Simulation summary

K2HgSiSSe3 in Cm by DFT-PBEsol → mean electron mass 0.20 electron masses
BaAgAu2Zn in I-4m2 by DFT-PBEsol → density of states within about 0.2 eV of the Fermi level 0.432 states/eV per atom, shear modulus (Hill average) 10.37 GPa, Young's modulus (Hill average) 29.58 GPa, elastic constant C11 76.77 GPa, elastic constant C12 52.55 GPa, elastic constant C13 70.13 GPa
4H-Ag in No. 194, -1% biaxial strain in the (0001) plane by PET-OMAD-S (machine-learned potential) (remark: without LO-TO splitting) → top optical phonon 176 cm⁻¹
tetragonal Ba4La2AlInO2 in No. 139 by LDA (VWN) → density of states within about 0.2 eV of the Fermi level 0.836 states/eV per atom
SrH4O2BrCl in Cm by HSEsol → volume 18.8 Å³ per atom
tetragonal ZrS in No. 129, +0.8% biaxial strain in the (110) plane by DFT (r2SCAN) (remark: doubtful) → mean Fermi velocity 4.670 10⁵ m/s
orthorhombic WRuCu2 in No. 63 by DFT (r2SCAN) → density of states within about 0.2 eV of the Fermi level 0.621 states/eV per atom
tetragonal zircon BiVO4 in I41/amd, +1.5% uniaxial strain along [001] by DFT (r2SCAN) → lowest optical phonon at the zone centre (negative if imaginary) 58.78 cm⁻¹, mean lattice thermal conductivity at 300 K 1.808 W/(m K), lattice thermal conductivity across the c axis at 300 K 1.590 W/(m K), lattice thermal conductivity along the c axis at 300 K 2.244 W/(m K), mean lattice thermal conductivity at 300 K with a single isotope of each element 1.808 W/(m K) [experiment: unstrained BiVO4 (C2/c): thermal conductivity 1.74 W/(m K) (polycrystal, 96% dense, 295 K, laser flash diffusivity with DSC heat capacity)]
orthorhombic SrZnO2 in No. 62, at 12 GPa by rigid-ion Morse (force field) → volume 12.0 Å³ per atom [experiment: SrZnO2 (Pnma) at ambient pressure: volume 13.90 Å³/atom (diffraction)]
tetragonal Mn2As in No. 129 by DFT (r2SCAN) (remark: doubtful) → lowest optical phonon at the zone centre (negative if imaginary) 95.50 cm⁻¹
trigonal ordered Mg0.6Zn0.4 in No. 164 by SCAN → density of states within about 0.2 eV of the Fermi level 0.215 states/eV per atom
KAgO in P4/nmm by DFT (r2SCAN) → volume 17.1 Å³ per atom [experiment: KAgO (I-4m2): volume 22.20 Å³/atom (diffraction)]
tetragonal Ag2ZnI4 in No. 111 by optB88-vdW → elastic Debye temperature 99.57 K
rhombohedral In2Ga3NAs4 in No. 160 by SG4 → volume 22.1 Å³ per atom
monoclinic Al2Te5 in No. 9, on the lattice of In2Te5 by PET-OMat-S+D3(BJ) (machine-learned potential) (remark: doubtful) → lowest optical phonon at the zone centre (negative if imaginary) 19.04 cm⁻¹
tetragonal Cs2HgF5 in No. 123 by DFT (r2SCAN) → lowest optical phonon at the zone centre (negative if imaginary) 42.08 cm⁻¹
hexagonal FeGe in No. 191, +3% biaxial strain in the (10-10) plane, other dimensions held by DFT (r2SCAN) → net moment 1.19 μB per atom [experiment: unstrained FeGe (cubic B20, P213): saturation moment per atom 0.5 μB]
RbBeCl3 in Cmc21, +2.4% uniaxial strain along [001] by DFT (r2SCAN) → static permittivity 5.4
ilmenite-type LiAsO3 in No. 148 by DFT (r2SCAN) → energy of formation -1.78 eV per atom
Nb3AsP2 in P-6m2 by DFT-PBEsol → energy of formation -0.98 eV per atom
cubic CoSn2 in No. 225, +1% biaxial strain in the (001) plane by DFT (r2SCAN) → volume 19.5 Å³ per atom [experiment: unstrained CoSn2 (I4/mcm): volume 18.42 Å³/atom (diffraction)]
Mg6Al2N in Fm-3m by DFT (r2SCAN) → calculated band gap 0.00 eV
tetragonal Fr2RhF5 in No. 123, -2% biaxial strain in the (001) plane by DFT (LDA) → net moment 0.04 μB per atom
monoclinic NbV3O10 in No. 6 by HSE06+D3(BJ) → volume 12.5 Å³ per atom
orthorhombic VIr, +1.2% uniaxial strain along [010] by DFT (r2SCAN) → density of states within about 0.2 eV of the Fermi level 0.513 states/eV per atom, mean Fermi velocity 3.085 10⁵ m/s, energy relative to the unstrained cell 1.760 meV/atom, uniaxial stress, positive in tension 3.576 GPa
tetragonal FrCs4HBr4 in No. 87, +3% uniaxial strain along [100] by DFT-PBEsol → energy relative to the unstrained cell 2.040 meV/atom, uniaxial stress, positive in tension 0.482 GPa
Ga2Se3 in Pnma, on the lattice of Sb2Se3 by hybrid DFT (HSE06) → calculated smallest direct gap 1.488 eV [experiment: unstrained Ga2Se3 (α, sphalerite, F-43m): smallest direct gap 2.1 eV]
B2 CoFe by DFT (r2SCAN) → lattice constant a 2.840 Å, density 8.323 g/cm³, mean distance to the nearest neighbour 2.459 Å [experiment: a = 2.86 Å (wairauite), density 8.23 g/cm³ (wairauite, calculated from X-ray cell)]
tetragonal ZnSnP2 in No. 115, at 8 GPa by DFT (r2SCAN) → lattice constant a 3.889 Å, lattice constant c 5.460 Å, density 4.948 g/cm³, mean distance to the nearest neighbour 2.339 Å, shortest distance from Sn to its first shell of neighbours 2.458 Å, longest distance from Sn to its first shell of neighbours 2.458 Å [experiment: ZnSnP2 (chalcopyrite, I-42d) at ambient pressure: density 4.52 g/cm³ (298 K, X-ray)]
CsLuS2O8 in P-3m1 by DFT (r2SCAN) (remark: doubtful) → hole mass (harmonic mean over directions) 4.863 m_e
tetragonal BaRh2GaAs in No. 107, -0.5% biaxial strain in the (100) plane by DFT (r2SCAN) (remark: without LO-TO splitting) → top optical phonon 263 cm⁻¹
VMnAl2 in F-43m, -2% uniaxial strain along [110] by hybrid DFT (HSE06) → lowest optical phonon at the zone centre (negative if imaginary) 166.7 cm⁻¹